NiHfP (space group I41md) was studied in DFT (r2SCAN), where its atomic volume equals 14.4 Å^3/atom.

K2TcCl6 (potassium hexachlorotechnetate(IV)) (space group Fm-3m) was studied in r2SCAN+rVV10, where its atomic volume equals 25.4 Å^3/atom.

Within DFT (r2SCAN), CdZnTe2 (space group P-4m2) is found to have an atomic volume of 31.8 Å^3/atom.

Within r2SCAN+U, Al2VO8P (space group P2221) is found to have an atomic volume of 16.3 Å^3/atom.

Within hybrid DFT (HSE06), NaF (space group R3m) is found to have an atomic volume of 12.6 Å^3/atom. Experimentally, NaF (Fm-3m) has a volume of 12.49 Å³/atom (341 K, diffraction).

Ni5Ag4O10 (space group P3m1) was studied in DFT (r2SCAN), where its atomic volume equals 10.8 Å^3/atom.

CuCs3O3 (space group R3) was studied in DFT-PBE, where its atomic volume equals 29.1 Å^3/atom.

Within DFT (r2SCAN), InAgLu (space group P-62m) is found to have an atomic volume of 22.0 Å^3/atom.

Within r2SCAN+rVV10, CaAuSb (space group P63mc) is found to have an atomic volume of 24.4 Å^3/atom. Measurements on CaAuSb (P63/mmc) find a volume of 23.85 Å³/atom (diffraction).

Within DFT (r2SCAN), BaMgSiO4 (barium magnesium orthosilicate) (space group P63) is found to have an atomic volume of 15.1 Å^3/atom.

Within DFT (r2SCAN), PtRhLiAs (space group P4/nmm) is found to have an atomic volume of 13.6 Å^3/atom.

Within DFT (r2SCAN), laurionite-type lead hydroxide iodide is found to have an atomic volume of 22.1 Å^3/atom. Measurements on it find a volume of 21.56 Å³/atom (diffraction).

Within hybrid DFT (HSE06), LuAlO3 (space group P63/mmc) is found to have an atomic volume of 11.3 Å^3/atom.

perovskite-type RbNbO3 (space group Amm2) was studied in DFT (r2SCAN), where its atomic volume equals 13.8 Å^3/atom. When it is measured, the volume is 13.63 Å³/atom (300 K, diffraction).

CrAl2FeO6 (space group R3) was studied in DFT (r2SCAN), where its atomic volume equals 9.2 Å^3/atom.

SnKS3 (space group P-1) was studied in r2SCAN+rVV10, where its atomic volume equals 26.3 Å^3/atom.

FeBr3 (iron tribromide) (space group R-3) was studied in r2SCAN+rVV10, where its atomic volume equals 27.1 Å^3/atom.

Within r2SCAN+rVV10, Cs2AuScBr6 (space group I4/mmm) (no spin) is found to have an atomic volume of 33.4 Å^3/atom.

PaYBa2O6 (space group R-3) was studied in DFT (r2SCAN), where its atomic volume equals 16.8 Å^3/atom.

Within DFT (r2SCAN), Pt2NiCo5 (space group P4/mmm) is found to have an atomic volume of 12.1 Å^3/atom.

AgNaCl4 (space group I4/mcm) was studied in HSEsol, where its atomic volume equals 23.9 Å^3/atom.

Cd3GaSb3 (space group P21/c) was studied in r2SCAN+rVV10, where its atomic volume equals 29.0 Å^3/atom.

Within DFT-PBE, Os2CaSi2 (space group I4/mmm) is found to have an atomic volume of 17.2 Å^3/atom.

Within DFT (r2SCAN), Pd5Fe7 (space group P4/mmm) is found to have an atomic volume of 13.4 Å^3/atom.

Within r2SCAN+U, MnLi2F4 (space group Imma) is found to have an atomic volume of 11.0 Å^3/atom.

Within r2SCAN+rVV10, Pd2I5Br (space group P-1) is found to have an atomic volume of 30.6 Å^3/atom.

Within DFT-PBE, IrTeBr (space group P3m1) (without spin polarization) is found to have an atomic volume of 30.5 Å^3/atom.

RbLiZrF6 (space group F-43m) was studied in DFT-PBE, where its atomic volume equals 16.5 Å^3/atom.

Within r2SCAN+rVV10, MnSbSe2I (space group C2/m) is found to have an atomic volume of 27.0 Å^3/atom. In the lab, it shows a volume of 27.15 Å³/atom (153 K, diffraction).

Within r2SCAN+rVV10, CuMn2Na2P2Cl (space group P4/nmm) is found to have an atomic volume of 17.9 Å^3/atom.

Al3Pd2Ti (space group P4/mmm) was studied in DFT (r2SCAN), where its atomic volume equals 14.8 Å^3/atom.

sulvanite Cu3NbS4 (space group P-43m) was studied in r2SCAN+rVV10, where its atomic volume equals 20.1 Å^3/atom. Experiment gives Cu3NbS4 (P-43m) a volume of 20.80 Å³/atom (294 K, diffraction).